Simulation summary

Within r2SCAN, ZnGeAs2 (R3m, No. 160) is found to have a volume of 22.8 Å³ per atom. As measured, ZnGeAs2 (I-42d) has a volume of 22.40 Å³/atom (diffraction).
Within r2SCAN, YMnRuGe2 (I-4m2, No. 119) is found to have an energy of formation of -0.70 eV per atom.